nantokite (copper(I) chloride)
functional: revPBE+D3
elastic constant C33: 61.0 GPa
elastic constant C44: 8.5 GPa
elastic constant C66: 8.5 GPa
observed: C44 = 15.7 GPa (cubic ZnS structure)

samarium aluminate perovskite
functional: vdW-DF2
elastic constant C33: 346 GPa
elastic constant C44: 131 GPa
elastic constant C66: 139 GPa

hcp hafnium (P6_3/mmc)
functional: r2SCAN+D4
elastic constant C33: 205 GPa
elastic constant C44: 61.1 GPa
elastic constant C66: 60.3 GPa
observed: C33 = 196.9 GPa (α, hcp, single crystal, 298 K, adiabatic), C44 = 55.7 GPa (hcp, 298 K), C66 = 52 GPa (hcp, single crystal, 298 K, contains 4.1 mass% Zr)

orthorhombic tin selenide (Pnma)
functional: BEEF-vdW
elastic constant C33: 25.8 GPa
elastic constant C44: 24.7 GPa
elastic constant C66: 8.9 GPa

corundum-type vanadium sesquioxide
functional: PBE+D3
elastic constant C33: 358 GPa
elastic constant C44: 138 GPa
elastic constant C66: 85.4 GPa
observed: C33 = 336 GPa (high-temperature metallic phase, 273 K), C44 = 80 GPa (trigonal, single crystal, 293 K, ultrasonic)

skutterudite Fe4CeP12
functional: DFT-HSE06
elastic constant C33: 368 GPa
elastic constant C44: 136 GPa
elastic constant C66: 136 GPa

rock-salt HfC (Fm-3m)
functional: r2SCAN+rVV10
elastic constant C33: 534 GPa
elastic constant C44: 189 GPa
elastic constant C66: 189 GPa
observed: C44 = 180 GPa

bcc lithium
functional: BEEF-vdW
elastic constant C33: 17.6 GPa
elastic constant C44: 12.0 GPa
elastic constant C66: 12.0 GPa
observed: C44 = 8.78 GPa (bcc, single crystal, 298 K)